Simulation summary

At the DFT-PBEsol level, As<sub>2</sub>Ga<sub>5</sub>P<sub>3</sub> (C2) shows a volume of 21.1 Å³/atom. Measurements on unstrained As3Sr2Zn2 (C2/m) find a volume of 23.86 Å³/atom (173 K, diffraction). At the N12 level, As<sub>3</sub>Sr<sub>2</sub>Zn<sub>2</sub> (C2/m) ((001) plane strained biaxially by -2.4%) shows a volume of 22.4 Å³/atom. At the DFT-PBEsol level, Mg2Pd6B (Fm-3m) shows a volume of 14.3 Å³/atom. At the DFT-r2SCAN level, BIn<sub>6</sub>Sb<sub>7</sub> (R3) shows a volume of 32.0 Å³/atom. According to optPBE-vdW, Cd<sub>3</sub>S<sub>2</sub>Te (P-3m1) has a volume of 23.7 Å³/atom. According to DFT-r2SCAN, AuNaS (P6<sub>3</sub>/mmc) has a volume of 20.9 Å³/atom. According to MACE-MPA-0 (machine-learned potential), MgCu2TiTe4 (I-4) has a volume of 29.7 Å³/atom. At the DFT-PBEsol level, Au5Bi (P2/m) shows a volume of 18.9 Å³/atom. At the DFT-PBEsol level, Pd3InSnBi (R3) shows a volume of 20.1 Å³/atom. At the r²SCAN+SOC level, As<sub>2</sub>CSc<sub>4</sub> (I4/mmm) shows a volume of 18.7 Å³/atom. When unstrained NiGe (Pnma) is measured, the volume is 13.40 Å³/atom (diffraction). At the DFT-r2SCAN level, NiGe (P213) (-1% uniaxial strain along [111]) shows a volume of 12.7 Å³/atom. At the MACE-MPA-0 (machine-learned potential) level, Fe<sub>5</sub>MnPd<sub>4</sub> (Cmmm) shows a volume of 13.7 Å³/atom. According to DFT-r2SCAN, Al<sub>6</sub>TiW (C2/m) (-1% strain applied along the [100] axis) has a volume of 15.0 Å³/atom. At the DFT-r2SCAN level, stannite CdCu<sub>2</sub>GeSe<sub>4</sub> (I-42m) ((100) plane strained biaxially by -1.5%) shows a volume of 22.9 Å³/atom. At the MACE-MPA-0 (machine-learned potential) level, HfS<sub>12</sub>Sn<sub>4</sub>Zr<sub>3</sub> (Pm) shows a volume of 25.0 Å³/atom. According to r²SCAN+D3(BJ), HfS<sub>4</sub>Se<sub>2</sub>Sn<sub>2</sub> (C2/m) has a volume of 23.9 Å³/atom. According to DFT-r2SCAN, BaP<sub>10</sub>Si<sub>7</sub> (P1) ((001) plane strained biaxially by -1.6%) has a volume of 20.1 Å³/atom. In the lab, NbSe2 (P-6m2) shows a volume of 21.56 Å³/atom (diffraction). At the rev-vdW-DF2 level, NbSe<sub>2</sub> (Pa-3) shows a volume of 21.6 Å³/atom. According to PET-OMat-S (machine-learned potential), Pd<sub>5</sub>Ti<sub>3</sub> (P4/mmm) (pressurized to 15 GPa) has a volume of 14.5 Å³/atom. Experiment gives GeMnO3 (Pbca) a volume of 12.20 Å³/atom (diffraction). At the DFT-PBEsol level, clinopyroxene GeMnO<sub>3</sub> (ferromagnetic order) shows a volume of 11.8 Å³/atom. According to PET-OMat-S (machine-learned potential), FeRh<sub>4</sub> (R-3m) (pressurized to 12 GPa) has a volume of 12.8 Å³/atom. According to MACE-MPA-0+D3(BJ) (machine-learned potential), F<sub>2</sub>O<sub>6</sub>P<sub>2</sub>Si (P-3) ((0001) plane strained biaxially by -0.75%) has a volume of 12.3 Å³/atom. According to PET-OMat-S (machine-learned potential), MnOsSi<sub>2</sub> (P2<sub>1</sub>) has a volume of 12.7 Å³/atom. At the SevenNet-0 (machine-learned potential) level, AgCdCsSe<sub>2</sub> (I-4m2) shows a volume of 30.9 Å³/atom.